{"formula": "PbH3Br", "sg": "#36", "case": "under an applied pressure of 2.5 GPa", "xc": "r2SCAN+D3(BJ)", "volume [Å³/atom]": 16.7}
{"formula": "Sr4RhAg3", "sg": "#166", "xc": "r2SCAN-L", "volume [Å³/atom]": 28.3}
{"formula": "W3GaC2", "sg": "#194", "xc": "AM05", "volume [Å³/atom]": 12.1}
{"formula": "Rh2CoGe", "sg": "I4/mmm", "xc": "PET-OMat-S (machine-learned potential)", "volume [Å³/atom]": 13.4}
{"formula": "MnCo7", "sg": "#225", "case": "under an applied pressure of 3 GPa", "xc": "MEAM (force field)", "volume [Å³/atom]": 10.9}
{"formula": "C28H32CdO9", "sg": "#5", "xc": "rVV10", "volume [Å³/atom]": 9.2, "measured": "volume 9.73 Å³/atom (295 K, diffraction)"}
{"formula": "Sc2GeSe", "sg": "#69", "xc": "DFT-r2SCAN", "volume [Å³/atom]": 20.9}
{"formula": "LuZrInAl", "sg": "#99", "xc": "DFT-PBEsol", "volume [Å³/atom]": 21.0}